DFT results

As measured, unstrained InGaZnO4 (R-3m) has a band gap of 3.5 eV (single crystal). According to PBEsol, InGaZnO4 (space group R3m) (+1% biaxial strain in the (0001) plane) has a calculated smallest direct gap of 1.141 eV.
According to PBE, GeZrO3 (space group I4/m) (pressure: 0.5 GPa) has a calculated band-gap energy of 2.1 eV.
According to PBE, TiHfN2 (space group Pmmn) (-3% equibiaxial strain in (001), other strain components zero) has an electronic DOS in a window of about ±0.2 eV centered on the Fermi energy of 0.343 states/eV per atom, a strain energy per atom of 41.16 meV/atom and a half-trace of the in-plane stress tensor (compression negative) of -21.81 GPa.
According to r2SCAN, InTlHg4Sr2 (space group R-3m) (uniaxial strain ε = -3.6% along [0001]) has an electronic DOS in a window of about ±0.2 eV centered on the Fermi energy of 0.429 states/eV per atom.
In experiments on GaPO4 (P3121) at ambient pressure, the static permittivity is 6.2 (single crystal, in the basal plane, 293 K, dielectric measurement at 50 kHz). At the LDA level, alpha-gallium phosphate (space group P3121) (pressure: 16 GPa) shows a low-frequency dielectric constant of 9.
At the MACE-MPA-0 (machine-learned potential) level, AlCu6Ir (space group R-3m) ((0001) biaxial strain, ε = -3%) shows a strain energy per atom of 22.70 meV/atom and a half-trace of the in-plane stress tensor (compression negative) of -9.906 GPa.
At the PBEsol level, In2PAs (space group I-42d) shows an elastic stiffness c44 of 39.13 GPa, a Voigt-Reuss-Hill Poisson ratio ν_VRH of 0.292, a Vickers hardness HV from an empirical formula of 4.421 GPa, a longitudinal wave speed cL in a polycrystal of 4.377 km s⁻¹, a transverse sound velocity vt of the polycrystalline aggregate of 2.370 km s⁻¹ and a Debye characteristic temperature from elastic data of 263.4 K.
According to PBE, potassium lutetium sulfide (KLuS2) (space group R-3m) has a conduction-band effective mass of 0.54 m0.
According to LDA, LuAP (LuAlO3) (space group R3c) has a volume of 10 Å3/atom.
According to PBEsol, gamma-nickel orthosilicate ((111) biaxial strain, ε = +1.2%) has a net magnetization of 0.6 μ_B/atom.
According to PBEsol, BaSbCl (space group Cc) (+1% uniaxial strain along [010]) has a lowest zone-centre optic mode frequency (negative when imaginary) of 29.26 1/cm.
At the rVV10 level, CrNbSe4 (space group P-6m2) (remark: doubtful) shows a bulk modulus K of 47 GPa.
At the PBE level, Mo2Ta3Zr3Si4 (space group Amm2) shows an electronic DOS in a window of about ±0.4 eV centered on the Fermi energy of 0.650 states/eV per atom.
According to SCAN, RuMoV2 (space group Fm-3m) (pressure: 6 GPa) (remark: doubtful) has a ⟨vF⟩ of 3.176 10⁵ m/s.
At the PBEsol level, MoWN2 (space group P-6m2) (ordering with P-6m2 symmetry, 6% of pairs unlike) shows a mass per unit volume of 12.92 g/cc, a mean nearest-neighbor separation of 2.160 Å, an a-axis length of 2.835 Å and a c of 22.74 Å.
According to PBE+U, CoGd8Mg3 (space group P63mc) has a largest single-site spin moment (m_max) of 7.150 μ_B.